When KBe2BO3F2 (R32) is measured, the optical gap is 8.43 eV (UV absorption edge).
Task: estimate the HSE06@PBE result for KBe2BO3F2 (R32).
Answer: calculated E_gap 8.03 eV

Experiment gives BaO2 (I4/mmm) a volume of 16.33 Å³/atom (diffraction).
Q: What does DFT-PBE give for barium peroxide (Cmmm) (remark: doubtful: it relaxed to a cell whose proportions differ from the given one's by over 8%)?
A: The average volume per atom is 18.2 Å³/atom.

Task: estimate the DFT-PBEsol result for K2In2IClBr2 (P4mm) (lattice fixed to that of Tl2In2IClBr2).
Answer: calculated minimum direct band gap 2.631 eV

Q: What does DFT (LDA) give for a 2D slab of germanium phosphide (ε_biax = +1.5% in plane)?
A: The EA is 4.31 eV.

Q: What does DFT (LDA) give for orthorhombic magnesium silicon nitride (Pna21) ((010) in-plane biaxial strain of +2%)?
A: The m_e* is 0.37 m_e.

Task: estimate the DFT-PBEsol result for AuAg4In3 (P-6m2).
Answer: average volume per atom 19.6 Å³/atom

Task: estimate the DFT-PBEsol result for InScO3 (R3c) (at 15 GPa) (remark: doubtful).
Answer: directionally averaged hole effective mass (harmonic mean) 1.902 m_e

Task: estimate the DFT-PBEsol result for CaMn3Te4 (P-3m1) (remark: not the ground state).
Answer: ΔE_f -0.37 eV per atom

Q: What does PBE+D3(BJ) give for VSn2NbTe8 (P2/m)?
A: The near-Fermi-level density of states (DOS, window half-width ≈ 0.4 eV) is 0.676 states/eV per atom, the near-E_F spin polarization is 20.29 % and the largest local magnetic moment (spin contribution) is 1.722 Bohr magnetons.

Q: What does MS2 give for a 2D slab of Re2S3Se?
A: The near-Fermi-level density of states (DOS, window half-width ≈ 0.2 eV) is 0.283 states/eV per atom.

Task: estimate the DFT-PBE result for CdInGaSe4 (I-4) (-3% biaxial strain in the (110) plane).
Answer: directionally averaged hole effective mass (harmonic mean) 0.252 m_e, energy relative to the unstrained structure 11.16 meV atom⁻¹ and average in-plane stress (σ_xx + σ_yy)/2 (tensile > 0) -2.092 GPa

Task: estimate the DFT (LDA) result for MgBi2TiO6 (R3) (+0.8% biaxial strain in the (0001) plane).
Answer: cell parameter a 5.567 angstrom, unit-cell parameter c 13.56 angstrom, density 8.023 g cm⁻³, mean nearest-neighbour distance 2.026 angstrom, shortest O nearest-neighbour distance 1.885 angstrom and first-shell O bond distance (max.) 2.391 angstrom